First-principles data

With PBEsol, we obtain for Mo2RhCu5 [Amm2] a mean density of states in a window of roughly ±0.4 eV centred on E$_{F}$ of 0.837 states/eV per atom.
With r²SCAN, we obtain for Nb$_{4}$FeCu [No. 125] (superlattice, 1/1 stacking) a ΔH$_{f}$ of 0.08 eV per atom.
With PBEsol, we obtain for Hf$_{2}$ZrScNb$_{4}$ [No. 35] (superlattice, 2/2 stacking) a mean density of states in a window of roughly ±0.4 eV centred on E$_{F}$ of 1.457 states/eV per atom.
Calculations on wurtzite GaN with PET-MAD-S 1.6 (machine-learned potential) yield a Voigt–Reuss–Hill shear modulus of 109.4 GPa, a Young's modulus (Voigt–Reuss–Hill average) of 275.1 GPa, a single-crystal elastic constant C11 of 348.1 GPa, a single-crystal elastic constant C12 of 126.2 GPa, a single-crystal elastic constant C13 of 91.92 GPa and a single-crystal elastic constant C33 of 381.6 GPa. Experiment gives it a shear modulus of 123 GPa (isotropic average of measured elastic constants), a Young's modulus of 308 GPa (single crystal), a C11 of 390 GPa (wurtzite), a C12 of 145 GPa (wurtzite), a C13 of 106 GPa (single crystal, 300 K) and a C33 of 398 GPa (single crystal, 300 K).
Calculations on LiCuAl$_{2}$S$_{4}$ [No. 82] with DD-PBE0 yield a calculated E$_{gap}$ of 3.86 eV.
With r2SCAN-L, we obtain for Zr$_{2}$TeSe [No. 26] (superlattice, 1/1 stacking) a calculated E$_{gap}$ of 0.00 eV.
Calculations on a 2D sheet of BSe (double layer, interlayer rotation 180°, Se–Se eclipsed across the interface) with HISS yield a calculated E$_{g}$ (direct) of 4.540 eV.
Calculations on CaYSeS [No. 123] (superlattice, 1/1 stacking) with PBEsol yield a V/N of 22.3 Å³ per atom.
Calculations on a 2D sheet of SiP (parallel-stacked bilayer, P on top of P) with HSEsol yield a conduction band minimum below the vacuum level of 4.42 eV.
With WC, we obtain for Hg$_{3}$ZnSeSTe$_{2}$ [No. 156] (superlattice, 1/1 stacking) a reflectance at 589 nm of 32.52 %, a refractive index n (λ = 589 nm) of 3.461, a 589 nm extinction coefficient of 0.785, a refractive index n (λ = 193 nm) of 1.630 and a 193 nm extinction coefficient of 2.048.
With r²SCAN, we obtain for VIr$_{2}$ [No. 12] a density of 17.44 g/cc, a mean nearest-neighbour (NN) spacing of 2.611 Å, an a-axis length of 9.819 Å, a lattice constant b of 2.715 Å, a c-axis length of 6.445 Å and an interaxial angle β in the conventional cell of 105.2 deg.
With PET-OMat-S (machine-learned potential), we obtain for L12 PtNi$_{3}$ [No. 221] a ΔH$_{f}$ of -0.07 eV per atom.
Calculations on CoCuAuNi$_{2}$ [No. 99] (superlattice, 1/1 stacking) with MACE-MPA-0 (machine-learned potential) yield a B$_{0}$ of 157 GPa.
With r²SCAN, we obtain for WBO$_{4}$ [No. 82] a ΔH$_{f}$ of -2.04 eV per atom.
With PBEsol, we obtain for CoNiAlSi$_{2}$ [No. 10] (superlattice, 1/1 stacking) a V/N of 12.3 Å³ per atom.
Calculations on ScTiCuAl$_{3}$ [No. 187] (superlattice, 2/2 stacking) with revTPSS (remark: doubtful: it includes the strain energy of another functional's geometry) yield a ΔH$_{f}$ of -0.36 eV per atom.
Calculations on MnFeW$_{2}$P$_{4}$ [No. 187] (superlattice, 2/2 stacking) with WC yield a mean density of states in a window of roughly ±0.4 eV centred on E$_{F}$ of 0.593 states/eV per atom, a near-E$_{F}$ spin polarization of -9.88 % and a maximum atom-resolved spin moment of 1.769 μ_B.
With HSE06, we obtain for AgAu [Pm-3m] (1 + 1 superlattice) a V/N of 17.8 Å³ per atom.
With LDA, we obtain for Ti$_{2}$FeRh [No. 225] (remark: doubtful: it includes the strain energy of another functional's geometry) a ΔH$_{f}$ of -0.60 eV per atom.
Calculations on Sc2SbS [R-3m] with HSE06 yield a calculated E$_{gap}$ of 0.00 eV.
With WC, we obtain for Na$_{2}$SrSeS [No. 156] (superlattice, 3/3 stacking) a calculated E$_{gap}$ of 2.40 eV.
With r²SCAN, we obtain for Ni$_{6}$SiGe [No. 166] (superlattice, 2/2 stacking) a ΔH$_{f}$ of -0.35 eV per atom.
With PBEsol, we obtain for YGaCO [No. 186] a ΔH$_{f}$ of -1.41 eV per atom.
Calculations on MgGeSbAs [I212121] (1 + 1 superlattice) with LDA (remark: doubtful: it includes the strain energy of another functional's geometry) yield a ΔH$_{f}$ of -0.12 eV per atom.
Calculations on a sheet of GaAlSeS (two layers, turned 180°, Se over S) with rVV10 yield a calculated E$_{gap}$ of 1.60 eV.
With MACE-MPA-0 (machine-learned potential), we obtain for Mn$_{2}$FeGe [No. 216] a V/N of 11.8 Å³ per atom.
With HSE06, we obtain for NaAgCdSeS [No. 156] (superlattice, 2/2 stacking) a V/N of 23.3 Å³ per atom.
With LDA, we obtain for MgCu2SnSe2S2 [P2] (1 + 1 superlattice) a ΔH$_{f}$ of -0.60 eV per atom.
With PET-OMat-S (machine-learned potential), we obtain for Zn$_{4}$S$_{2}$TeSe [No. 17] (superlattice, 2/2 stacking) a B$_{0}$ of 57 GPa.
Calculations on MnAl2Ge [P63/mmc] with r²SCAN yield a ΔH$_{f}$ of -0.05 eV per atom.
With BEEF-vdW, we obtain for Al$_{3}$SbTe$_{2}$ [No. 139] (remark: doubtful: it includes the strain energy of another functional's geometry) a ΔH$_{f}$ of -0.09 eV per atom.
With LMBJ, we obtain for CaMgPN$_{3}$ [No. 8] (superlattice, 1/1 stacking) an electron effective mass m* of 0.45 m_0.